| compound | symmetry | expt. | method | result |
|---|---|---|---|---|
| monoclinic hafnium(IV) oxide | - | shear modulus 109.2 GPa (powder, sonic resonance at room temperature), Young's modulus 246 GPa (monoclinic, ceramic, 298 K); HfO2 (phase not stated): Poisson's ratio 0.25 (bulk value) | PBEsol | shear modulus (Hill average) 104.8 GPa; Young's modulus (Hill average) 268.2 GPa; Poisson's ratio (Hill average) 0.280; longitudinal speed of sound in a polycrystal 5.759 km/s; transverse speed of sound in a polycrystal 3.186 km/s |
| CdZn₃SSe₃ | Cm | - | Stillinger-Weber (force field) | shear modulus (Hill average) 32.61 GPa; Young's modulus (Hill average) 84.55 GPa; Poisson's ratio (Hill average) 0.296; longitudinal speed of sound in a polycrystal 4.673 km/s; transverse speed of sound in a polycrystal 2.515 km/s; elastic Debye temperature 292.9 K |
| V2MoAu | P4/mmm | - | PET-MAD-S 1.6 (machine-learned potential) | shear modulus (Hill average) 74.22 GPa; Young's modulus (Hill average) 195.3 GPa; elastic constant C11 257.4 GPa; elastic constant C12 131.8 GPa; elastic constant C13 149.4 GPa; elastic constant C33 216.8 GPa |
| SrMgScPt2 | I-4m2 | - | PET-OMat-S (machine-learned potential) | shear modulus (Hill average) 27.65 GPa; Young's modulus (Hill average) 73.78 GPa; elastic constant C11 99.10 GPa; elastic constant C12 56.20 GPa; elastic constant C13 59.01 GPa; elastic constant C33 127.1 GPa |
| Cs₂Mg₂SnTe₄ | C2/m | - | PET-OMAD-S (machine-learned potential) | shear modulus (Hill average) 12.24 GPa; Young's modulus (Hill average) 30.45 GPa; Poisson's ratio (Hill average) 0.244; longitudinal speed of sound in a polycrystal 2.761 km/s; transverse speed of sound in a polycrystal 1.606 km/s; elastic Debye temperature 159.6 K |
| MgLa₂Ag | Fm3̄m | - | PET-OMat-S (machine-learned potential) | shear modulus (Hill average) 12.38 GPa; Young's modulus (Hill average) 33.58 GPa; elastic constant C11 45.29 GPa; elastic constant C12 35.94 GPa; elastic constant C44 23.17 GPa; Poisson's ratio (Hill average) 0.357 |
| Sr₂Ni₄Si₃Ge | Amm2 | - | MACE-MPA-0 (machine-learned potential) | shear modulus (Hill average) 42.88 GPa; Young's modulus (Hill average) 104.7 GPa; highest zone-centre vibration of the computed cell 296.9 cm⁻¹; energy of mixing from SrNi2Si2 and SrNi2Ge2 in the I4/mmm structure -5.023 meV/atom; Poisson's ratio (Hill average) 0.220; longitudinal speed of sound in a polycrystal 4.676 km/s |
| ordered Hg₀.₅Zn₀.₅S | P3m1 | - | PET-OMAD-S (machine-learned potential) | shear modulus (Hill average) 22.08 GPa; Young's modulus (Hill average) 59.49 GPa; elastic constant C11 89.39 GPa; elastic constant C12 49.95 GPa; elastic constant C13 46.77 GPa; elastic constant C33 123.2 GPa |
| TlInBr₂Cl | P1 | - | r2SCAN | shear modulus (Hill average) 3.52 GPa; Young's modulus (Hill average) 9.84 GPa; highest zone-centre vibration of the computed cell 221.0 cm⁻¹; Poisson's ratio (Hill average) 0.396; longitudinal speed of sound in a polycrystal 2.049 km/s; transverse speed of sound in a polycrystal 0.849 km/s |
| MoRhCu | Imm2 | - | PET-OMat-S (machine-learned potential) | shear modulus (Hill average) 92.80 GPa; Young's modulus (Hill average) 243.8 GPa; Poisson's ratio (Hill average) 0.314; longitudinal speed of sound in a polycrystal 5.704 km/s; transverse speed of sound in a polycrystal 2.973 km/s; elastic Debye temperature 412.6 K |
| In₄Ga₂P₅As | P3m1 | - | PET-OMat-S (machine-learned potential) | shear modulus (Hill average) 32.95 GPa; Young's modulus (Hill average) 83.47 GPa; elastic constant C11 106.9 GPa; elastic constant C12 37.78 GPa; elastic constant C13 30.68 GPa; elastic constant C33 124.9 GPa |
| A15 Nb₃Ir | - | - | PET-OMAD-S (machine-learned potential) | shear modulus (Hill average) 85.28 GPa; Young's modulus (Hill average) 224.8 GPa; elastic constant C11 358.0 GPa; elastic constant C12 129.7 GPa; elastic constant C44 70.07 GPa; Poisson's ratio (Hill average) 0.318 |